First-principles data

Within r²SCAN, the Sr<sub>Ba</sub> defect in Ba2 O6 Ru1 Zr1 (No. 123) (substituted fraction x = 1/8) is found to have a substitution energy of 0.14 eV. A (11-20) slab of As1 Br1 Na1 Y1 (No. 160) (film thickness 4.1 Å) was studied in HSE06@PBE, where its ionization energy equals 4.66 eV. Within PW91, a (100) slab of orthorhombic perovskite SrZrO<sub>3</sub> (No. 62) (film thickness 5.8 Å) is found to have an ionization energy of 4.68 eV. Within r²SCAN, SiO2 (I-4) (remark: doubtful: it includes the strain energy of another functional's geometry) is found to have a formation energy of -3.04 eV/atom. Experiment gives SiO2 (P3221) a formation enthalpy of -910.6 kJ/mol, or -3.146 eV/atom (298.15 K, CODATA key value). Within LDA, the V<sub>Cd</sub><sup>×</sup> defect (site 3 of 5) in Cd5 S1 Se5 Zn1 (No. 156) (supercell size: 36 atoms) (remark: doubtful) is found to have a net spin moment of the cell of 0.000 μB. Within PBEsol, the V<sub>Si</sub><sup>×</sup> defect (site 10 of 11) in Ge3 Si11 (No. 8) (Ge-rich limit, 56-atom supercell) is found to have a formation energy of 3.39 eV. ordered Hg<sub>0.75</sub>Zn<sub>0.25</sub>Se<sub>0.5</sub>Te<sub>0.25</sub>S<sub>0.25</sub> (No. 6) was studied in PBEsol, where its calculated band gap equals 0.00 eV. The (11-20) surface of HfZrCN (R3m) (6.5 Å film) was studied in PBE, where its work function equals 3.33 eV. Within PBEsol, the V<sub>Al</sub><sup>×</sup> defect (site 2 of 2) in Al3 B8 Mg1 (No. 47) (48-atom cell, chemical potentials of the pure elements) (remark: doubtful) is found to have a formation energy of 1.04 eV. 2H-MoTe2 (P63/mmc) was studied in rev-vdW-DF2, where its calculated smallest direct gap equals 1.025 eV. In experiments on it, the smallest direct gap is 1.06 eV (roughly, as the A exciton's energy, at an unstated temperature, by spectroscopic ellipsometry, on exfoliated multilayer flakes). The (10-10) surface of α-Ta2C (P-3m1) (16.1 Å film) was studied in PBEsol, where its density of states within about 0.2 eV of the Fermi level equals 0.585 states/eV per atom. Within PBEsol, Mo2 Si6 W1 (No. 21) is found to have a volume of 13.2 Å³/atom. Within PBEsol, a (11-20) slab of ordered In<sub>0.6</sub>Al<sub>0.4</sub>As (No. 160) (film thickness 4.2 Å) is found to have a calculated smallest direct gap of 1.815 eV. Within rev-vdW-DF2, S1 Se2 (No. 5) (remark: doubtful: the cell and its end members may not have kept one structure) is found to have an energy of mixing from S and Se in the P3121 structure of 23.61 meV/atom. The V<sub>F</sub><sup>×</sup> defect in tetragonal LaOF (No. 129) (24-atom cell, chemical potentials of the pure elements) was studied in PBEsol, where its formation energy equals 6.44 eV. Within LAK, a (010) slab of marcasite-type RuSb<sub>2</sub> (No. 58) (film thickness 13.3 Å) (remark: doubtful: it includes the strain energy of another functional's geometry) is found to have a surface energy of 0.91 J/m2. O3 Sr1 Ti1 (No. 38) was studied in PBEsol, where its lattice constant a equals 3.888 Å, its lattice constant b equals 5.508 Å and its lattice constant c equals 5.514 Å. Within optB88-vdW, a nanosheet of S1 Se1 Ti1 (No. 156) (number of layers: 1) is found to have a calculated band gap of 0.00 eV. Within PBEsol, ordered Na<sub>0.5</sub>Li<sub>0.5</sub>NbO<sub>3</sub> (No. 146) is found to have a volume of 11.3 Å³/atom. Within PBEsol, the Br<sub>S</sub> defect in sulvanite-type Cu<sub>3</sub>TaS<sub>4</sub> (No. 215) (substituted fraction x = 1/16) is found to have a lattice constant a of 5.461 Å, a mean distance from the doped site to its 4 nearest neighbours of 2.696 Å and a change in volume per atom of 0.741 %. Within PBEsol, Si7C (P-43m) is found to have a bulk modulus of 110 GPa. Within PBEsol, a neutral Cd vacancy in a sheet of Cd2SbPS6 (30-atom cell, from the pure elements) (remark: doubtful) is found to have a formation energy of 3.28 eV. A (010) slab of Al1 Ta1 (No. 65) (film thickness 19.0 Å) was studied in r²SCAN, where its calculated band gap equals 0.00 eV. Measurements on bulk Al1 Ta1 (phase not stated) find a band gap of 0 eV (metallic, no gap). Within r²SCAN, a thin (0001)-oriented layer of Si2 V1 (ca. 11 Å thick, outermost vanadium exchanged for molybdenum) (remark: doubtful) is found to have a calculated band gap of 0.00 eV.